DFT results

With r2SCAN, we obtain for LiSrRhF6 in #149 a bulk modulus B of 62 GPa.

With r2SCAN, we obtain for Th(AsO4)Cl in C2/m a bulk modulus B of 94 GPa.

Calculations on YPdTl in #189 with r2SCAN yield a bulk modulus B of 92 GPa.

Calculations on Hf2TiPt9 in P4/mmm with r2SCAN yield a bulk modulus B of 253 GPa.

Calculations on Y3CO2 in #71 with r2SCAN yield a bulk modulus B of 148 GPa.

With r2SCAN+rVV10, we obtain for lead(IV) sulfide (PbS2) in #205 a bulk modulus B of 49 GPa.

Calculations on SrCaBi3 in #52 with r2SCAN+rVV10 yield a bulk modulus B of 41 GPa.

Calculations on EuZn2Sb2 in #164 with r2SCAN+rVV10 yield a bulk modulus B of 52 GPa.

With r2SCAN, we obtain for monoclinic PdBi2 a bulk modulus B of 58 GPa.

With r2SCAN, we obtain for strontium metasilicate (SrSiO3) in #19 a bulk modulus B of 64 GPa. Experimentally, SrSiO3 (Pm-3m) has a bulk modulus of 211 GPa (diamond-anvil cell P-V data).

With r2SCAN+U, we obtain for CuFeTeO6 in #102 a bulk modulus B of 196 GPa.

With r2SCAN, we obtain for Zr3NiPtAuAl3 in #174 a bulk modulus B of 152 GPa.

With r2SCAN, we obtain for MoCrRh6 in P4/mmm a bulk modulus B of 262 GPa.

With r2SCAN, we obtain for Ni6Ga8Si in R-3 a bulk modulus B of 149 GPa.

Calculations on Zr3Fe2Si3 in Cmcm with r2SCAN yield a bulk modulus B of 147 GPa.

Calculations on rhodium tetrafluoride (RhF4) in #14 with r2SCAN+rVV10 yield a bulk modulus B of 38 GPa.

With r2SCAN, we obtain for Sc5TiAl3 in #193 a bulk modulus B of 76 GPa.

With r2SCAN+rVV10, we obtain for C10H15N3O4 in #7 a bulk modulus B of 15 GPa.

Calculations on ScIn in #123 with r2SCAN yield a bulk modulus B of 72 GPa.

With r2SCAN, we obtain for Ag2Au8Sn in C2/m a bulk modulus B of 129 GPa.

With r2SCAN, we obtain for Ni2Pt3Zn4 in #12 a bulk modulus B of 186 GPa.

With r2SCAN, we obtain for rubidium ozonide (RbO3) in #4 a bulk modulus B of 19 GPa.

With r2SCAN, we obtain for Sc3ZrGe2C2 in #156 a bulk modulus B of 120 GPa.

With r2SCAN, we obtain for TiNbV4 in #216 a bulk modulus B of 168 GPa.